DFT results

Cr2Te2BrI [Pmm2], spins alternating (010) planes / rev-vdW-DF2 / volume: 28.0 Å³ per atom
cubic C4H12Br4FeAs [F-43m], at 2 GPa / r²SCAN+D3(BJ) / volume: 13.1 Å³ per atom
rhombohedral ordered LaAl0.5Ga0.5O3 [R-3] / DFT-HSE06 / volume: 11.3 Å³ per atom
rutile-type RuO2 / DFT-PBEsol / volume: 10.3 Å³ per atom [experiment: volume = 10.45 Å³/atom (diffraction)]
hexagonal Ta2AlC [P63/mmc], at 15 GPa / HSEsol / volume: 13.2 Å³ per atom
orthorhombic BaCa2Sn [Cmcm], +1.6% biaxial strain in the (001) plane / DFT-PBEsol / volume: 38.5 Å³ per atom
orthorhombic ordered Si0.5Ge0.375Sn0.125 [Amm2], at 1 GPa / GAM / volume: 23.2 Å³ per atom
hexagonal TiTe2 [P63mc] / rev-vdW-DF2 / volume: 27.0 Å³ per atom [experiment: TiTe2 (P-3m1): volume = 26.76 Å³/atom (diffraction)]
NiGe [I4/mmm] / BEEF-vdW / volume: 14.6 Å³ per atom [experiment: NiGe (Pnma): volume = 13.40 Å³/atom (diffraction)]
tetragonal SrAuP [I-4m2] / DFT-r2SCAN / volume: 23.3 Å³ per atom
Sr3Ru2O7 [I4/mmm], +1% biaxial strain in the (110) plane / MACE-MPA-0 (machine-learned potential) / volume: 13.6 Å³ per atom [experiment: unstrained Sr3Ru2O7 (I4/mmm): volume = 12.96 Å³/atom (diffraction)]
orthorhombic Ta3W13 [Amm2], +1% uniaxial strain along [010] / DFT-r2SCAN / volume: 16.4 Å³ per atom
orthorhombic TaNbFe [Fmmm] / DFT-PBEsol / volume: 15.2 Å³ per atom
trigonal RaAs2O6 [P-31m], +1.6% uniaxial strain along [1-100] / DFT-r2SCAN / volume: 14.2 Å³ per atom
trigonal SrNiTeO6 [P312] / MS1 / volume: 13.5 Å³ per atom
tetragonal AuCu2GaS4 [I-42m], +2% biaxial strain in the (001) plane / PET-OMat-S (machine-learned potential) / volume: 19.7 Å³ per atom
orthorhombic B6NP5 [Pmm2], -3% biaxial strain in the (001) plane / GFN1-xTB (tight binding) / volume: 10.4 Å³ per atom
hexagonal Ba2SrCl6 [P-62m] / DFT-r2SCAN / volume: 27.9 Å³ per atom
cubic YPtSn [F-43m] / DFT-r2SCAN / volume: 24.2 Å³ per atom
tetragonal La2GaO2 [I4/mmm] / DFT-r2SCAN / volume: 22.6 Å³ per atom
tetragonal RuCu5 [P4/mmm] / DFT (LDA) / volume: 11.3 Å³ per atom
orthorhombic Bi [Pnma] / DFT-PBEsol / volume: 33.2 Å³ per atom [experiment: Bi (R-3m): volume = 35.39 Å³/atom (diffraction)]
trigonal NbPt4Se8Te2 [P3m1], at 0.5 GPa / r²SCAN+D3(BJ) / volume: 22.1 Å³ per atom
cubic InN [F-43m] / GFN1-xTB (tight binding) / volume: 17.4 Å³ per atom [experiment: InN (P63mc): volume = 15.39 Å³/atom (diffraction)]